Computed values

Q: What does HSE06 give for monoclinic Ac3GaO6 (P21/c, monoclinic)?
A: The volume is 15.7 Å3/atom.

Q: What does PBE give for orthorhombic AlFO (Pnma, orthorhombic)?
A: The theoretical bandgap energy is 5.06 eV.

Measurements on Cl2Fe (R-3m) find a formation enthalpy of -1.181 eV/atom (298 K, review of thermochemical data).
Task: estimate the r2SCAN+rVV10 result for hexagonal Cl2Fe (P63/mmc, hexagonal).
Answer: E_f -1.05 eV/atom

Q: What does HSE06 give for Ba5SnSbI3 (Cm)?
A: The theoretical direct gap Eg^dir is 0.40 eV.

Q: What does r2SCAN give for cubic Bi4Ni3U3 (I-43d, cubic)?
A: The E_f is -0.36 eV/atom.

Task: estimate the r2SCAN result for Hf2Ni3Si8 (Amm2).
Answer: volume 14.3 Å3/atom

Q: What does r2SCAN give for orthorhombic Al2LuO6Y (Pmn21, orthorhombic)?
A: The net magnetic moment μ is 0.00 μB per atom.

Task: estimate the the learned potential PET-MAD, at its own relaxed structure and not DFT's result for KYTiS4 (Pmma).
Answer: V (MLIP-relaxed) 26.77 Å3/atom, MLIP formation energy of the MLIP-relaxed structure -1.857 eV/atom and energy above hull after MLIP-only relaxation 52 meV/atom